Simulation summary

Within r²SCAN, Ru3RhCo2Al6 in Cmmm (+1.6% biaxial strain in the (001) plane) is found to have a largest Co–ligand distance in the first coordination shell of 2.548 Å and a strain along the (001) plane normal of -1.025 %.
ZrTaC2 in R-3m was studied in PET-OMAD-S (machine-learned potential), where its atomic volume equals 11.7 Å³ per atom.
Within rigid-ion Morse (force field), MgZn4O5 in R3m (+3% isotropic strain within the (0001) plane) is found to have an atomic volume of 12.1 Å³ per atom.
Li2PbSn in P4/mmm was studied in rVV10 (remark: doubtful: the k-mesh, or the interpolation on it, may be too coarse), where its density of electronic states g(E) within roughly 0.2 eV on either side of the Fermi level equals 0.405 states/eV per atom and its average band velocity magnitude at E_F equals 9.868 10⁵ m/s.
Rb6AuCuO2 in P-6m2 was studied in PET-MAD-S 1.6 (machine-learned potential), where its atomic volume equals 34.4 Å³ per atom.
Within PET-OMat-S (machine-learned potential), TaTi2C2Si in P3m1 is found to have a formation energy per atom of -0.81 eV/atom.
Within rev-vdW-DF2, CuTe in Fm-3m is found to have a v_t (polycrystal) of 1.743 km s⁻¹ and a Debye temperature (elastic) of 213.8 K.
Within rev-vdW-DF2, GeSnS2 in P4mm (at 8 GPa) is found to have a unit cell dimension a of 4.593 Å, a lattice constant c of 3.688 Å, a ρ of 5.453 g/cm³, an average distance from each atom to its closest neighbor of 2.564 Å, a min. S–1NN distance of 2.522 Å and a largest S–ligand distance in the first coordination shell of 2.691 Å.
Within GW (G0W0@LDA), rock-salt CsBr in Fm-3m (-1.5% biaxial strain in the (001) plane) is found to have a calculated E_g (direct) of 6.613 eV. Experimentally, unstrained CsBr (CsCl type, Pm-3m) has a band gap of 7.3 eV (mostly low-temperature values).
Within Vashishta (force field), 4H-silicon carbide in P6_3mc (under biaxial strain of +1.5% in the (0001) plane, other dimensions fixed) is found to have an energy relative to the unstrained structure of 7.463 meV atom⁻¹ and a mean biaxial stress (tension positive) of 7.308 GPa.
Within LDA, PbO in Pmn21 (+0.8% biaxial strain in the (010) plane) (remark: doubtful; without LO-TO splitting) is found to have a highest-frequency Γ mode without LO–TO splitting of 413 cm-1.
Within revPBE, Sn3SiGe4 in P3m1 (+3% uniaxial strain along [0001]) is found to have a density of electronic states g(E) within roughly 0.2 eV on either side of the Fermi level of 0.199 states/eV per atom.
Pt7Cu in Fm-3m was studied in r²SCAN+SOC, where its density of electronic states g(E) within roughly 0.2 eV on either side of the Fermi level equals 1.158 states/eV per atom.
CoAl2 in Cmcm (using the TiAl2 cell parameters) was studied in GGA-PBE, where its density of electronic states g(E) within roughly 0.2 eV on either side of the Fermi level equals 0.574 states/eV per atom.
yttrium oxychloride (YOCl) in P4/nmm was studied in LDA, where its static dielectric constant equals 14.9.
TiTaAl2 in Cmmm was studied in GGA-PBEsol, where its lowest zone-center optical phonon frequency (negative if imaginary) equals 125.6 cm-1.
GaAlNP in P3m1 was studied in LDA, where its bulk modulus K equals 112 GPa.
Within LDA, InGaSe2 in R3m (remark: without LO-TO splitting) is found to have a highest-frequency Γ mode without LO–TO splitting of 271 cm-1.
Pb4CdSe5 in I4/mmm was studied in GFN1-xTB (tight binding), where its lowest zone-center optical phonon frequency (negative if imaginary) equals 22.00 cm-1.
Ga6Al2TeSe7 in P3m1 (-1% isotropic strain within the (10-10) plane) was studied in r²SCAN+D3(BJ), where its CBM effective mass equals 0.45 m0.
Within GGA-PBE, ZrHf3O8 in C222 is found to have an atomic volume of 14.3 Å³ per atom.
MgZn3O4 in P3m1 (+4.5% uniaxial strain along [0001]) was studied in GGA-PBEsol (remark: doubtful), where its static dielectric constant equals 9.2.
selenium (Se) in Pbam was studied in PBE+D3(BJ), where its ρ equals 5.975 g/cm³, its average distance from each atom to its closest neighbor equals 2.616 Å, its unit cell dimension a equals 3.979 Å, its lattice parameter b equals 7.951 Å, its lattice constant c equals 2.774 Å and its shortest Se–X distance (X any atom) equals 2.616 Å. In the lab, Se (hexagonal, P3121) shows a density of 4.8 g/cm³ (300 K).
Within PET-OMat-S (machine-learned potential), TiMoC in I-4m2 (-0.5% biaxial strain in the (001) plane) is found to have an energy relative to the unstrained structure of 0.916 meV atom⁻¹ and a mean biaxial stress (tension positive) of -2.220 GPa.
Within HSE, Li2SbVO6 in R-3 is found to have a calculated E_g (direct) of 3.236 eV.
Within GGA-PBE, PdAu2In3 in Cmmm (-3% biaxial strain in the (100) plane, other dimensions held) (remark: doubtful) is found to have a density of electronic states g(E) within roughly 0.4 eV on either side of the Fermi level of 0.358 states/eV per atom.
Within r²SCAN, beta-pyrochlore CsOs2O6 (at 6 GPa) is found to have a unit cell dimension a of 10.03 Å, a ρ of 8.034 g/cm³, an average distance from each atom to its closest neighbor of 2.025 Å, a min. Os–1NN distance of 1.891 Å, a largest Os–ligand distance in the first coordination shell of 1.891 Å and a (V − V_0)/V_0 of -3.655 %. When CsOs2O6 (β-pyrochlore, Fd-3m) at ambient pressure is measured, a = 10.149 Å.
Al4PAsSb2 in Cm (under biaxial strain of +2% in the (100) plane, other dimensions fixed) was studied in GGA-PBEsol (remark: doubtful: the gap is so narrow that the bands may be inverted), where its hole effective mass (harmonic mean over directions) equals 0.187 m0.
ferroelectric lithium tantalate (+2.4% isotropic strain within the (11-20) plane) was studied in GGA-PBEsol, where its hole effective mass (harmonic mean over directions) equals 1.737 m0, its energy relative to the unstrained structure equals 10.05 meV atom⁻¹ and its mean biaxial stress (tension positive) equals 6.443 GPa.
Within rSCAN, silica (SiO2) in P6_222 (+1% uniaxial deformation along [0001], cell otherwise fixed) is found to have a calculated E_g (direct) of 6.314 eV. Experiment gives unstrained SiO2 (P42/mnm) an optical gap of 8.75 eV (single crystal, 290 K, optical absorption threshold).
Within GGA-PBE, NiCu in Pm-3m is found to have a net magnetic moment μ of 0.10 Bohr magnetons per atom.
Mg2WGeO6 in R3 was studied in HSE, where its calculated energy band gap equals 2.72 eV.